DFT results

Mg2CdSb2 (#164) by WC -> density of states within about 0.2 eV of the Fermi energy 0.183 states/eV per atom
γ-Ge3N4 (Fd-3m) by HSE06 hybrid DFT -> calculated band gap E_g 3.46 eV
SnZrBa2O6 (#123) by rigid-ion Morse (force field) -> atomic volume 14.4 Å3/atom
RbLaS2 (R-3m), +0.8% uniaxial strain along [0001] by HSE06@PBE -> calculated minimum direct band gap 3.809 eV
Cr2Ag4O5 (#70) by r2SCAN meta-GGA -> highest spin moment of any atom 2.760 μB
GaAlN2 (P3m1), +1% uniaxial strain along [1-100] by PBEsol+D3 -> electron band mass 0.23 m_0
TiHfSr2O6 (#38) by DFT (PBE) (remark: doubtful) -> atomic volume 13.5 Å3/atom
cadmium(II) chloride (#166), -1.5% biaxial strain in the (0001) plane by PET-OMat-S+D3(BJ) (machine-learned potential) (remark: without LO-TO splitting) -> highest Γ-point phonon frequency 226 cm^-1
GaInRb2Se4 (#121) by DFT (PBEsol) -> formation energy per atom -0.90 eV/atom
InGaO3 (C2/m) by SevenNet-l3i5 (machine-learned potential) -> atomic volume 12.0 Å3/atom; vs measured: InGaO3 (P63/mmc): volume = 11.42 Å³/atom (diffraction)
cubic diamond (carbon), -1.5% biaxial strain in the (001) plane by GFN1-xTB (tight binding) -> calculated minimum direct band gap 5.869 eV; vs measured: unstrained C (Fd-3m): smallest direct gap = 7.3 eV (ultraviolet reflectance with Kramers-Kronig analysis)
Sn2Si2Ge3C (#8), +1.5% biaxial strain in the (100) plane by DFT (PBE) -> longest C–X distance (X = first-shell neighbor) 2.312 angstrom, ε_⊥ (normal to the (100) plane) -0.604 %
HfZrSr2S6 (#164) by DFT (PBE) -> atomic volume 25.0 Å3/atom
ordered Ta0.5Nb0.5N (#187), at 12 GPa by DFT (PBEsol) -> unit-cell edge length a 2.921 angstrom, lattice parameter c 5.476 angstrom, ρ 12.38 g/cm3, average distance from each atom to its closest neighbor 2.171 angstrom, shortest N–neighbor distance in the first coordination shell 2.169 angstrom, longest N–X distance (X = first-shell neighbor) 2.175 angstrom
SmY (P4/mmm) by DFT (PBEsol) -> density of states within about 0.2 eV of the Fermi energy 4.094 states/eV per atom, average Fermi velocity 1.040 10⁵ m/s, spin polarization near the Fermi level 69.28 %, highest spin moment of any atom 5.597 μB
Ti2BiAlO6 (P4/mmm), at 5 GPa by r2SCAN meta-GGA -> atomic volume 11.6 Å3/atom